Crystal & Space group & System & Theory & Remark & Result & measured \\
\hline
CdMgSSe & P3m1, trigonal & - & SevenNet-l3i5+D3(BJ) (machine-learned potential) & - & volume per atom 25.4 Å^3/atom & - \\
Ta5NbN3 & Cm & - & PBE & - & N(E) within ~0.4 eV of EF 0.382 states/eV per atom; alloy formation enthalpy from the P-31m parent compounds Nb₂N and Ta₂N -2.759 meV atom⁻¹ & - \\
vanadium disulfide & P-3m1, trigonal & nanosheet, 5-layer-thick film & LDA & - & N(E) within ~0.2 eV of EF 0.681 states/eV per atom & - \\
AsNa₂PRe₂ & P4mm, tetragonal & Va_Re×, (001)-oriented, in-plane biaxial strain of +3%, supercell size 24 atoms & r2SCAN & - & N(E) within ~0.4 eV of EF 0.490 states/eV per atom & - \\
Bi₂Sb₂Se₅Te & - & nanosheet & PBE+D3(BJ) & doubtful: it includes the strain energy of another functional's geometry & mixing enthalpy ΔH_mix with respect to BiSbTe₃ and BiSbSe₃ in the same 2D structure 21.78 meV atom⁻¹ & - \\
Au3In & Pmmn & (100) surface, 7.1 Å film & SevenNet-0 (machine-learned potential) & - & surface energy σ 0.35 J m-2 & - \\
WMoS2Se2 & P-6m2 & neutral W-on-Se antisite, 24-atom cell & HSE06 & - & theoretical maximum gap around the Fermi energy 0.702 eV; theoretical E_LUMO − E_HOMO 0.000 eV & WMoS2Se2 (alloy, P63/mmc): optical gap 1.74 eV (nanostructure, UV-Vis absorbance) \\
CdO₂Pd & Pmna, orthorhombic & - & PBE & - & VRH shear modulus G 23.44 GPa; E_VRH 66.17 GPa; Poisson's ratio (Voigt–Reuss–Hill average) 0.412; polycrystalline P-wave velocity 4.674 km s⁻¹; polycrystalline transverse sound velocity 1.811 km s⁻¹ & - \\
AgAl₂Ni(010) & C2/m, monoclinic & film thickness 5.7 Å & PET-OMat-S (machine-learned potential) & - & surface energy σ 1.21 J m-2 & - \\
Ga₄Li₂PtRh & R-3m, rhombohedral & - & PET-MAD-S 1.6 (machine-learned potential) & without LO-TO splitting & highest Γ-point phonon frequency 370 cm-1 & - \\
AgPbY(10-10) & P-62m, hexagonal & film thickness 6.5 Å & PBE & - & vacuum work function 3.28 eV & - \\
SSeSn₂(11-20) & R-3m, rhombohedral & film thickness 8.3 Å & r2SCAN & - & EA 3.74 eV & - \\
AgCd₅In₂ & I4/mmm, tetragonal & - & SevenNet-0 (machine-learned potential) & - & maximum zone-centre vibrational frequency of the computational cell 100.9 cm-1 & - \\
AlCu₂InO₄ & P-1, triclinic & Pb_Al, substituted fraction x = 1/4 & PET-OMat-S (machine-learned potential) & - & energy of substitution 5.14 eV & - \\
Hf₃S₃Se₅Zr & - & nanosheet & rev-vdW-DF2 & - & EA 5.42 eV & - \\
rock-salt zinc oxide & - & - & GW (G₀W₀@PBE) & - & theoretical band gap Eg 2.04 eV & ZnO (phase not stated): band gap 3.37 eV (direct, bulk, approximate) \\
Al₂AsGa₂P₃ & Amm2, orthorhombic & - & PBEsol & - & mh* (harmonic average over directions) 0.230 m₀; VRH shear modulus G 46.96 GPa; E_VRH 118.3 GPa; Poisson's ratio (Voigt–Reuss–Hill average) 0.259; empirically estimated Vickers hardness 7.091 GPa; polycrystalline P-wave velocity 6.344 km s⁻¹ & - \\
AlIn₃Sb₄ & P-43m, cubic & - & PBE & - & volume per atom 34.8 Å^3/atom & - \\
GeS₂Sb₂Te₂ & R3m, rhombohedral & - & rSCAN & doubtful: it includes the strain energy of another functional's geometry & heat of formation -0.14 eV per atom & - \\
MgO₂Zn & P3m1, trigonal & N_O (site 4 of 6), x_N = 5.56% & PBEsol & - & cell parameter a 3.263 Å; unit-cell parameter c 15.46 Å; mean dopant–neighbour distance over the 4 closest atoms 1.965 Å; volume change per atom 0.116 % & - \\
Al₂InN₆ScY₂ & C2/m, monoclinic & - & PET-OMat-S (machine-learned potential) & - & volume per atom 12.0 Å^3/atom & - \\
Ga₄S₂SeTe & P3m1, trigonal & Sb_Se, substituted fraction x = 1/4 & optB88-vdW & doubtful: it includes the strain energy of another functional's geometry & energy of substitution 1.96 eV & - \\
ScZnSi & P-6m2 & Ge substituting for Si, 1 in 12 & PBE & - & cell parameter a 4.195 Å; unit-cell parameter c 3.266 Å; mean dopant–neighbour distance over the 3 closest atoms 2.458 Å; volume change per atom 0.460 % & - \\
Sn3GeO8 & Immm & - & vdW-DF-cx & doubtful: it includes the strain energy of another functional's geometry & heat of formation -1.83 eV per atom & - \\
rubidium oxide(10-11) & R-3m, rhombohedral & film thickness 7.3 Å & PBEsol & - & theoretical min. direct gap 0.585 eV & - \\
Mg₄O₈SnZr & P2/m, monoclinic & Bi_Mg (site 2 of 2), x_Bi = 25% & r2SCAN & doubtful & theoretical maximum gap around the Fermi energy 0.365 eV & - \\
GeSeSnTe₃ & - & nanosheet & r²SCAN+D3(BJ) & - & N(E) within ~0.4 eV of EF 0.426 states/eV per atom & - \\
MgZnI4 & P2/m & sheet, 2 layers & LDA & - & IP 6.42 eV & - \\
Al₃N₈V₃ & R3, rhombohedral & Sn_Al, substituted fraction x = 1/6 & PBEsol & doubtful: the moment doesn't fit the electron count, so bands are partly filled on this k-mesh & theoretical maximum gap around the Fermi energy 0.354 eV; theoretical E_LUMO − E_HOMO 0.000 eV & - \\
GaInSSe & Cm, monoclinic & - & PET-OMAD-S+D3(BJ) (machine-learned potential) & - & lowest q = 0 optical phonon frequency ν_opt (minus sign if imaginary) 45.28 cm-1 & - \\
L10 NiPt & P4/mmm, tetragonal & - & PBEsol & - & cell parameter a 2.681 Å; unit-cell parameter c 3.566 Å; calculated density 16.44 g/cm³; ⟨dNN⟩ 2.603 Å; shortest interatomic distance 2.603 Å & - \\
C₂HfSi & R3m, rhombohedral & - & r2SCAN & - & volume per atom 13.1 Å^3/atom & - \\